First-principles data

crystal	symmetry	functional	incompressibility [GPa]	experiment
wurtzite InP	-	PBE+D3(BJ)	65	InP (cubic, F-43m): bulk modulus = 71 GPa
HfSTe	P63mc	PBE+D3(BJ)	35	-
antifluorite Mg2Sn	Fm-3m	DFT-LDA	48	bulk modulus = 41.3 GPa (single crystal, from measured single-crystal elastic constants)
TaCrN2	P-6m2	MACE-MPA-0 (machine-learned potential)	201	-
Al2InN4Y	P3m1	GGA-PBE	140	-
Cu3Au-type Ir3Ta	-	GGA-PBE	327	-
CoCuNiPt	Pmmm	SevenNet-l3i5 (machine-learned potential)	208	-
Li6SnWS8	P-42m	PET-MAD-S 1.6 (machine-learned potential)	10	-
KMgAs	P4/nmm	PW91	27	-
ordered LiCl0.25I0.75	P3m1	MACE-MPA-0+D3(BJ) (machine-learned potential)	16	-
PbSSeSn	Pmm2	GGA-PBE	40	-
B2 TiAu	Pm-3m	EAM (force field)	132	-
2H delafossite CuGaO2	-	DFT-LDA	173	CuGaO2 (delafossite, R-3m): bulk modulus = 202 GPa (powder)
Li7SbO6	R3	PET-OMAD-S (machine-learned potential)	92	-
WReO6	P4/mmm	revPBE	239	-
Bi5SbTe6	P3m1	GFN1-xTB (tight binding)	63	-